Calculated properties

Q: What does r2SCAN+rVV10 give for a neutral vacancy on the Cd sublattice in Hg₉Cd₉Zn₂Te₄S₁₆ in #3?
A: The change of the net moment by a vacancy is 0.00 μB.

Task: estimate the hybrid DFT (HSE06) result for Li2HfN2 in P-3m1.
Answer: theoretical least direct gap 3.87 eV and theoretical band gap with spin-orbit coupling 2.89 eV

Q: What does DFT (r2SCAN) give for AgScZr₂Te₆ in #162?
A: The formation energy is -1.00 eV/atom.

Task: estimate the DFT (r2SCAN) result for TaMoN₂ in #156.
Answer: volume 10.4 Å³/atom

Task: estimate the DFT (r2SCAN) result for Co6GeB2 in Immm.
Answer: formation energy -0.09 eV/atom

Q: What does DFT (r2SCAN) give for Cu3Au-type Ni₃Sn?
A: The bulk modulus is 187 GPa.

Task: estimate the r2SCAN+rVV10 result for ZnPd(BO₃)₂ in #148.
Answer: formation energy -1.81 eV/atom

Task: estimate the r2SCAN, without spin-orbit coupling, over all directions result for scheelite-type YAsO₄ in #88.
Answer: electron effective mass 0.53 m_e

Q: What does the study of doping limits (r2SCAN+rVV10, against HSE06's band edges) give for Rb₄TiSiAs₄ in #23?
A: The n-type doping limit below the conduction-band bottom is -0.31 eV.

Task: estimate the DFT (r2SCAN) result for Y5Pt2In4 in Pbam.
Answer: shear modulus 40 GPa and Young's modulus 103 GPa

Task: estimate the HSE06+D3 result for SnS in #166.
Answer: theoretical least direct gap 0.57 eV, theoretical band gap with spin-orbit coupling 0.53 eV, density 5.04 g/cm³ and energy above competing phases 129 meV/atom
Measurements on SnS (herzenbergite, Pnma) find a density of 5.22 g/cm³. Measurements on SnS (orthorhombic, Pnma) find a smallest direct gap of 1.3 eV and a band gap of 1.08 eV (single crystal, 300 K, indirect, optical absorption).

Q: What does DFT (r2SCAN) give for Ir₆Pd₂B₈Br₃ in #2?
A: The formation energy is -0.23 eV/atom.

Q: What does DFT (r2SCAN) give for LaMgGa in #189?
A: The volume is 25.6 Å³/atom.
As measured, LaMgGa (P-62m) has a volume of 25.56 Å³/atom (diffraction).

Task: estimate the DFT (r2SCAN) result for HfZr5N4 in C2/m.
Answer: volume 14.5 Å³/atom

Q: What does DFT (r2SCAN) give for hexagonal C40 TiSi₂?
A: The formation energy is -0.51 eV/atom.
In experiments on TiSi2 (orthorhombic, Fddd), the formation enthalpy is -42.9 kcal/mol, or -0.62 eV/atom.

Task: estimate the r2SCAN+rVV10 result for the (10-14) surface of SrPbTe2 in R-3m.
Answer: surface energy 0.38 J/m2

Task: estimate the r2SCAN+rVV10 result for GeTeS in P21/c.
Answer: magnetic moment 0.00 μB/atom

Task: estimate the DFT (r2SCAN) result for BaAc4P4S in I4/m.
Answer: bulk modulus 63 GPa

Q: What does DFT (r2SCAN) give for the (101) Pt₈Cu₄Pb surface in #139?
A: The surface energy is 1.19 J/m2.

Task: estimate the hybrid DFT (HSE06) result for Mo₂O₃ in #60.
Answer: theoretical least direct gap 1.82 eV and density 7.55 g/cm³

Task: estimate the the study of doping limits (r2SCAN, against HSE06's band edges) result for Mg₄Cd₄Se₃S₅ in #115.
Answer: p-type doping limit above the valence-band top -0.21 eV, n-type doping limit below the conduction-band bottom -0.46 eV and higher doping limit -0.21 eV

Q: What does DFT (r2SCAN) give for Mn3Ni3Al2 in R3m?
A: The formation energy is -0.40 eV/atom.

Task: estimate the r2SCAN+rVV10 result for scheelite-type PbMoO₄.
Answer: bulk modulus 80 GPa
As measured, it has a bulk modulus of 71 GPa (from elastic constants).

Q: What does r2SCANh give for Be13C5N2 in C2?
A: The theoretical band gap is 2.38 eV.

Task: estimate the DD-RSH-CAM with spin-orbit coupling result for BaLuHO₂ in #154.
Answer: theoretical excess of the least direct gap over the band gap by DD-RSH-CAM 0.16 eV

Q: What does DFT (r2SCAN) give for BaSrMgMoO₆ in #216?
A: The formation energy is -2.88 eV/atom.

Q: What does r2SCAN+rVV10 give for Sr₂ZnN₂ in #139?
A: The volume is 18.7 Å³/atom.
When it is measured, the volume is 19.24 Å³/atom (diffraction).

Q: What does r2SCAN+rVV10 give for Ho₂ErB₆ in #191?
A: The formation energy is -0.72 eV/atom.

Q: What does DFT (r2SCAN) give for CaO₂ in #140?
A: The magnetic moment is 0.00 μB/atom.

Task: estimate the DFT (r2SCAN) result for the (112) surface of TiCuAuIn in I-4m2 (remark: on (112), nearest to Au and Cu).
Answer: energy of H2's fragments side by side in r2SCAN -0.56 eV

Q: What does DFT (r2SCAN) give for TiNbIr₂B₅ in #164?
A: The bulk modulus is 256 GPa.

Task: estimate the DFT (r2SCAN) result for raspite (PbWO₄).
Answer: volume 15.2 Å³/atom
As measured, it has a volume of 14.89 Å³/atom (diffraction).